r²SCAN+D3(BJ) gives Sb2AsS2 [C2/m] an atomic volume of 24.4 Å³/atom. When Sb2AsS2 (C2/m) is measured, the volume is 24.04 Å³/atom (diffraction).